Calculated properties

With r2SCAN+rVV10, we obtain for orthorhombic Li₂ZnI₄ (Pnma) a volume of 31.0 Å³/atom. In the lab, Li2ZnI4 (Pnma) shows a volume of 31.79 Å³/atom (diffraction).
With DFT-r2SCAN, we obtain for C36 Laves phase ScFe₂ (remark: the magnetic order is undecided) a net magnetic moment of 1.12 μB/atom.
With DFT-r2SCAN, we obtain for Li4GdCd4 (I4/mmm) a shear modulus of 16 GPa and a Young's modulus of 41 GPa.
Calculations on Gd3InN (Pm-3m) with DFT-r2SCAN yield a bulk modulus of 86 GPa.
Calculations on triclinic Zn₃Al₂Te₆ (P1) with HSEsol yield a formation energy of -0.56 eV/atom.
With DFT-PBEsol, we obtain for ZrNbSi (P4/nmm) a rise of pressure for each kelvin at fixed volume and 300 K by PBEsol of 2.86 MPa/K.
Calculations on rhombohedral K₂AgI (R3̄m) with r2SCAN+rVV10 yield a density of 3.12 g/cm³, an energy above competing phases of 159 meV/atom and a cohesive energy of 2.30 eV/atom.
With DFT-HSE06, we obtain for monoclinic TaCl₄ (C2/m) a calculated band gap of 2.18 eV.